Computed values

Y₄Rh₃Pt (P4/mmm), (110) plane strained biaxially by +3%, remaining dimensions unchanged by PET-MAD-S 1.6 (machine-learned potential) => strain-induced change in total energy 24.16 meV atom⁻¹, direction-averaged in-plane stress σip (positive for tension) 6.019 GPa
PbH3BrClF (Pnma) by HISS => me* 1.39 m0
URhAl (P6̄2m), +1.5% uniaxial strain parallel to [0001] by TM => magnetic moment per atom 0.67 μ_B/atom; vs experiment: URhAl (P-62m): net moment = 0.35 μB/atom (at 2 K, by magnetometry, on a single crystal)
Cu₈Co (I4/mmm) by DFT (r2SCAN) => density of states within about 0.2 eV of the Fermi energy 0.363 states/eV per atom, spin polarization near EF -18.94 %, maximum site-projected spin moment 1.880 Bohr magnetons